DFT results

According to hybrid DFT (HSE06), tetragonal InAu2Pd (space group P4/mmm, #123) has an electronic density of states near the Fermi level (within about 0.4 eV) of 0.333 states/eV per atom.

At the AM05 level, Sb substituting for S in monoclinic Al2Cu2STe3 (space group C2, #5) (1 out of 4) (remark: doubtful: it includes the strain energy of another functional's geometry) shows an energy of substitution of 1.96 eV.

According to DFT-PBEsol, the (0 0 1) face of orthorhombic Pd2PtHf (space group Cmcm, #63) (t_film = 4.6 Å) has a work function Φ of 4.97 eV.

According to DFT (r2SCAN), SrAgSbSe3 (space group P21/m) has a hole conductivity effective mass (directional harmonic mean) of 1.277 m₀, a polycrystalline shear modulus in the Voigt-Reuss-Hill approximation of 18.16 GPa, an isotropic Young's modulus in the Voigt–Reuss–Hill (VRH) scheme of 47.11 GPa, a largest normal-mode wavenumber at the simulation cell's Brillouin-zone center of 175.9 cm⁻¹, an isotropic Poisson ratio (VRH) of 0.297 and a longitudinal wave speed cL in a polycrystal of 3.317 km s⁻¹.

At the DFT (r2SCAN) level, tetragonal scheelite VBiO4 shows a compression modulus of 141 GPa. As measured, VBiO4 (C2/c) has a bulk modulus of 150 GPa.

At the r2SCAN+rVV10 level, the (10-10) face of hexagonal Zn6Zr2Sc (space group P6/mmm, #191) (t_film = 19.2 Å) shows a surface energy per unit area of 2.05 J/m2.

According to HSEsol, the (001) surface of CuGaOS (space group P21/c) (8.8 Å film) has an electron affinity (EA) of 3.55 eV.

According to HSE06+SOC, MgCN2 (space group R-3m) has a calculated maximum bandgap in the neighbourhood of the Fermi energy of 5.055 eV and a calculated gap between the highest occupied and lowest unoccupied levels of 5.055 eV.

According to DFT (r2SCAN), Zn substituting for Al (13-fold site) in monoclinic Al6Ru5 (space group C2/m, #12) (1 out of 18) has a lattice parameter along the a axis of 7.316 Å, a unit cell dimension b of 12.47 Å, a length of lattice vector c of 4.180 Å, a ⟨d⟩ from the doped site to its 13 NNs of 2.766 Å and a per-atom volume change ΔV/V0 of -0.064 %.

According to DFT (r2SCAN), a (100) film of Ti2Pd2In (about 11 Å thick (on the ordered crystal's own axes), with Pt for the outermost Pd) (remark: doubtful: the cells may be in different spin or electronic states, so their differences needn't come from the stated change) has a net magnetization of 0.26 μ_B/atom.

According to HISS, Ta substituting for vanadium in tetragonal FeVTi2 (space group P4/mmm, #123) (1 out of 8) has an electronic density of states near the Fermi level (within about 0.4 eV) of 0.467 states/eV per atom.

According to DFT-PBEsol, hexagonal InZnZr4C2 (space group P-6m2, #187) (remark: without LO-TO splitting) has a highest Γ-point phonon frequency of 575 cm⁻¹.

According to hybrid DFT (HSE06), Br substituting for Se (site 1 of 4) in Zn3In2Se6 (space group R3) (1 in 18) (remark: doubtful: it includes the strain energy of another functional's geometry) has an energy of substitution of 1.30 eV.

According to hybrid DFT (HSE06), the (1 0 1) face of tetragonal Zn2SrAs2 (space group I4/mmm, #139) (t_film = 11.5 Å) has an average nearest-neighbor distance ⟨dNN⟩ of 2.647 Å, a film thickness t from the outermost nuclear positions of 10.65 Å and a minimum interatomic distance of 2.416 Å.

At the hybrid DFT (HSE06) level, the (1 0 1) face of tetragonal SnHg2Rb2I4 (space group I4/mmm, #139) (t_film = 6.3 Å) shows an average nearest-neighbor distance ⟨dNN⟩ of 3.247 Å, a film thickness t from the outermost nuclear positions of 3.844 Å and a minimum interatomic distance of 3.025 Å.

According to DFT (LDA), SrCaAu2Sn2 (space group P-3m1) has an electronic density of states near the Fermi level (within about 0.2 eV) of 0.319 states/eV per atom.

According to r2SCAN+D3(BJ)-ATM, Be substituting for Bi in Ba2BiTaO6 (space group R-3) (1 in 4) has a calculated maximum bandgap in the neighbourhood of the Fermi energy of 2.946 eV and a calculated gap between the highest occupied and lowest unoccupied levels of 0.000 eV. In the lab, Ba2BiTaO6 (R-3) shows a band gap of 3.2 eV (film, 40 nm, optical absorption).

At the r2SCAN+D3(BJ)-ATM level, a neutral O interstitial in orthorhombic Pd5RuNb2 (space group Pbam, #55) (32-atom supercell, elemental reference states) shows a defect formation energy of -0.83 eV.

At the DFT (r2SCAN) level, the (110) surface of VPd2Zn (space group P4/mmm) (7.7 Å film) shows a work function Φ of 4.47 eV.

At the DFT-PBEsol level, Zn substituting for Mn (14-fold site) in orthorhombic Fe4Mn8Y (space group Immm, #71) (1 out of 16) (remark: doubtful) shows an electronic density of states near the Fermi level (within about 0.4 eV) of 1.231 states/eV per atom, a spin polarization around the Fermi energy of 7.09 %, a net spin magnetisation per cell of 9.665 μB and a largest single-site spin moment (m_max) of 2.237 μB.

At the DFT-PBEsol level, monoclinic GaIn3Sb3As (space group Pm, #6) shows an avg. distance from As to its 4 NNs of 2.639 Å and an avg. distance from Sb to its 4 NNs of 2.779 Å.

At the DFT-PBEsol level, a neutral H interstitial in monoclinic Al4NAs3 (space group C2, #5) (48-atom supercell, elemental reference states) shows a defect formation energy of -0.42 eV.

At the DFT (r2SCAN) level, a (311) slab of Ag (around 10 angstroms thick, outermost silver swapped out for aluminum) shows a work function Φ of 4.37 eV.

At the PBEsol+D3(BJ) level, Se substituting for Br in cubic Cs4Cl3Br (space group Pm-3m, #221) (1 out of 4) (remark: doubtful: it includes the strain energy of another functional's geometry) shows an energy of substitution of 3.49 eV.

According to DFT (r2SCAN), the (0 1 0) face of orthorhombic NiCrP (space group Pnma, #62) (t_film = 7.0 Å) (remark: not the ground state) has a net magnetization of 1.01 μ_B/atom.

At the DFT (r2SCAN) level, tetragonal Sn2Rh2Sr (space group P4/nmm, #129) shows a lattice parameter along the a axis of 4.546 Å, a length of lattice vector c of 10.73 Å, a calculated density of 7.953 g/cm³, an average nearest-neighbor distance ⟨dNN⟩ of 2.807 Å and a minimum interatomic distance of 2.636 Å.

At the TASK level, tetragonal Co2NdAs2 (space group I4/mmm, #139) shows an electronic density of states near the Fermi level (within about 0.2 eV) of 0.962 states/eV per atom, a spin polarization around the Fermi energy of 41.38 % and a largest single-site spin moment (m_max) of 3.138 μB.

At the DFT (r2SCAN) level, a neutral Mg interstitial in Ti6Rh7Al16 (space group Fm-3m) (29-atom cell, from the pure elements) shows a defect formation energy of 0.05 eV.

According to DFT (r2SCAN), monoclinic Sn2Sr4PO7 (space group Cm, #8) (dopants close together) has a pairwise interaction energy ΔE_int (positive = repulsive) of -4.116 eV.

At the rev-vdW-DF2 level, the (1 1 0) face of tetragonal ZnMg2N2 (space group I4/mmm, #139) (t_film = 6.6 Å) shows an electron affinity (EA) of 3.67 eV.

At the DFT-PBEsol level, Y4Au5In (space group P4/mmm) shows an electronic density of states near the Fermi level (within about 0.4 eV) of 0.623 states/eV per atom.

At the hybrid DFT (HSE06) level, hexagonal PtTe (space group P6_3/mmc, #194) shows a calculated bandgap energy of 0.00 eV. In the lab, PtTe (R-3m) shows a band gap of 0 eV (a metal, no gap).